Task: estimate the HSE06 hybrid DFT result for monoclinic Ba2YInAg2S2Se4 in #12 (-0.75% uniaxial strain parallel to [100]).
Answer: volume per atom 25.6 Å³/atom

Q: What does r2SCAN meta-GGA give for tetragonal intermetallic VCr2Mn3 in #123?
A: The volume per atom is 11.1 Å³/atom.

Task: estimate the DFT (PBEsol) result for Mo2GaC MAX phase in #194.
Answer: volume per atom 13.0 Å³/atom

Q: What does HISS give for cubic intermetallic TaCu in #221?
A: The volume per atom is 14.9 Å³/atom.

Task: estimate the r2SCAN meta-GGA result for cubic copper gallium sulfide CuGaS2 in #216.
Answer: volume per atom 18.8 Å³/atom
Experiment gives CuGaS2 (I-42d) a volume of 18.72 Å³/atom (diffraction).

Q: What does r2SCAN meta-GGA give for TiMoInC in P63mc?
A: The volume per atom is 14.6 Å³/atom.

Task: estimate the DFT-LDA result for tetragonal GeI4 in #121 (under an applied pressure of 6 GPa).
Answer: volume per atom 30.8 Å³/atom
Experiment gives GeI4 (Pa-3) at ambient pressure a volume of 42.02 Å³/atom (diffraction).

Task: estimate the DFT (PBEsol) result for trigonal thorium copper phosphide ThCu2P2 in #164.
Answer: volume per atom 17.5 Å³/atom
Experiment gives it a volume of 18.18 Å³/atom (diffraction).

Q: What does r2SCAN+rVV10 give for triclinic C14H12Ag2F6N4O4 in #2?
A: The volume per atom is 10.1 Å³/atom.
As measured, C14H12Ag2F6N4O4 (P-1) has a volume of 10.90 Å³/atom (293 K, diffraction).

Q: What does HSE06 hybrid DFT give for tetragonal intermetallic Ta5W4Mo in #123 (+3% uniaxial strain parallel to [110])?
A: The volume per atom is 16.8 Å³/atom.

Q: What does r2SCAN+D3(BJ) give for tetragonal CuAs2O4 in #135 (biaxially strained by +0.75% in the (110) plane)?
A: The volume per atom is 14.6 Å³/atom.
Experimentally, unstrained CuAs2O4 (P42/mbc) has a volume of 14.65 Å³/atom (diffraction).

Task: estimate the Stillinger-Weber (force field) result for orthorhombic Zn4SSe3 in #38 (-0.5% uniaxial strain parallel to [010]).
Answer: volume per atom 22.0 Å³/atom

Task: estimate the DFT (PBEsol) result for orthorhombic intermetallic Fe3Ni in #71.
Answer: volume per atom 11.1 Å³/atom

Task: estimate the PET-OMat-S (machine-learned potential) result for tetragonal intermetallic MnPt3Ni4 in #123 (biaxially strained by -1% in the (001) plane) (remark: not the ground state).
Answer: volume per atom 12.9 Å³/atom

Task: estimate the r2SCAN meta-GGA result for hexagonal scandium telluride ScTe in #194.
Answer: volume per atom 25.4 Å³/atom
Measurements on ScTe (P63/mmc) find a volume of 24.71 Å³/atom (293 K, diffraction).

Task: estimate the SevenNet-0 (machine-learned potential) result for orthorhombic hafnium zirconium iron arsenide Hf4Zr2FeAs2 in #38.
Answer: volume per atom 19.1 Å³/atom

Q: What does r2SCAN meta-GGA give for orthorhombic In5AlN4Sb2 in #25?
A: The volume per atom is 19.6 Å³/atom.

Q: What does MACE-MPA-0 (machine-learned potential) give for triclinic In12C2P3N in #1 (biaxially strained by +1.2% in the (001) plane)?
A: The volume per atom is 21.8 Å³/atom.

Q: What does SevenNet-l3i5 (machine-learned potential) give for monoclinic iron vanadium oxide FeVO4 in #12 (remark: not the ground state)?
A: The volume per atom is 12.3 Å³/atom.
In experiments on FeVO4 (Cmcm), the volume is 11.86 Å³/atom (diffraction).

Q: What does HSE06 hybrid DFT give for triclinic Sc4CSeS2 in #2 (biaxially strained by -1.2% in the (001) plane)?
A: The volume per atom is 16.7 Å³/atom.

Q: What does r2SCAN meta-GGA give for tetragonal intermetallic Pd8CuAuIn6 in #139 (-1% uniaxial strain parallel to [100])?
A: The volume per atom is 16.8 Å³/atom.

Q: What does DFT (PBEsol) give for monoclinic manganese iron cobalt germanide MnFe5CoGe in #10 (biaxially strained by +3% in the (100) plane)?
A: The volume per atom is 11.6 Å³/atom.

Q: What does r2SCAN+D3(BJ)-ATM give for monoclinic C6Br6 in #14?
A: The volume per atom is 22.0 Å³/atom.

Q: What does PET-MAD-S 1.6 (machine-learned potential) give for orthorhombic cobalt boride CoB in #62 (biaxially strained by +0.75% in the (100) plane)?
A: The volume per atom is 7.6 Å³/atom.
In the lab, unstrained CoB (Pnma) shows a volume of 7.86 Å³/atom (diffraction).